First-principles data

* InGaS2, sheet, -2% biaxial strain in its plane: HSEsol calculated smallest direct gap 3.200 eV
* In<sub>2</sub>PBr, isolated sheet, in-plane ε<sub>xx</sub> = ε<sub>yy</sub> = -1.2%: GLLB-SC calculated smallest direct gap 1.438 eV
* tetragonal Zr<sub>2</sub>TiSiO<sub>8</sub> (I-4m2), -1% (001) biaxial strain: B3LYP calculated smallest direct gap 5.446 eV
* monoclinic Cd<sub>3</sub>SiGe<sub>2</sub>N<sub>6</sub> (C2/m), fixed Zn<sub>3</sub>SiGe<sub>2</sub>N<sub>6</sub> cell: PBEsol calculated smallest direct gap 1.748 eV
* defect chalcopyrite cadmium selenogallate, -0.75% (110) biaxial strain: PBE calculated smallest direct gap 1.322 eV [experiment: unstrained CdGa2Se4 (thiogallate, I-4): smallest direct gap 2.32 eV (300 K, allowed transition, optical)]
* thenardite-type disilver sulfate: PBEsol calculated smallest direct gap 1.365 eV
* tetragonal scandium orthotantalate (I-4m2), -3% strain applied along the [100] axis: PBEsol calculated smallest direct gap 2.961 eV
* zincblende magnesium monosulfide: PBEsol calculated smallest direct gap 3.330 eV
* trigonal Ge<sub>2</sub>Sc<sub>2</sub>Se<sub>5</sub> (P-3m1), fixed Ge<sub>2</sub>Ga<sub>2</sub>Se<sub>5</sub> cell: LDA calculated smallest direct gap 0.694 eV
* hexagonal MoSSe (P-6m2), -1.6% (0001) biaxial strain: GW (G₀W₀@PBE) (remark: doubtful) calculated smallest direct gap 1.453 eV
* CuAu-ordered InGaP<sub>2</sub>, +3% (001) biaxial strain: PW91 calculated smallest direct gap 0.510 eV [experiment: unstrained InGaP2 (alloy, F-43m): band gap 1.9 eV (295 K)]
* tetragonal silicon(IV) sulfide, fixed GeS<sub>2</sub> cell: PBEsol+D3 calculated smallest direct gap 2.814 eV
* trigonal HfSnS<sub>4</sub> (P3m1): GW (G₀W₀@PBE) calculated smallest direct gap 2.620 eV
* monoclinic Ag<sub>2</sub>Nb<sub>8</sub>O<sub>21</sub> (C2/m): HSE06@PBE calculated smallest direct gap 3.756 eV
* FeGa3 (P42/mnm), +1.2% biaxial strain in the (001) plane: PBE0 calculated smallest direct gap 2.032 eV
* cubic SiGe<sub>7</sub> (P-43m): PBEsol calculated smallest direct gap 0.329 eV
* trigonal GaAlAsSb (P3m1), pressure: 1 GPa: HSE06@PBE calculated smallest direct gap 0.920 eV
* trigonal HfSiC<sub>2</sub> (P3m1), -1.5% (11-20) biaxial strain: HSE06 calculated smallest direct gap 1.643 eV
* rhombohedral RbAuC<sub>2</sub>N<sub>2</sub> (R-3), -0.8% (0001) biaxial strain: PBEsol+D3(BJ) calculated smallest direct gap 3.251 eV
* rock-salt BaS (Fm-3m), +1.5% biaxial strain in the (001) plane, other dimensions held: HSE06@PBE calculated smallest direct gap 3.219 eV [experiment: unstrained BaS (NaCl structure, Fm-3m): smallest direct gap 3.94 eV (2 K, at X)]
* Li4AlGa3O8 (P1), +1.2% biaxial strain in the (001) plane: SCAN calculated smallest direct gap 4.239 eV
* orthorhombic SbNbCl<sub>8</sub> (Cmmm): optB88-vdW calculated smallest direct gap 1.115 eV
* trigonal HgZn<sub>3</sub>S<sub>2</sub>Se<sub>2</sub> (P3m1): HSE06@PBE calculated smallest direct gap 1.779 eV
* cubic Ca<sub>2</sub>OsH<sub>6</sub> (Fm-3m), fixed Sr<sub>2</sub>OsH<sub>6</sub> cell: HSE06@PBE calculated smallest direct gap 3.787 eV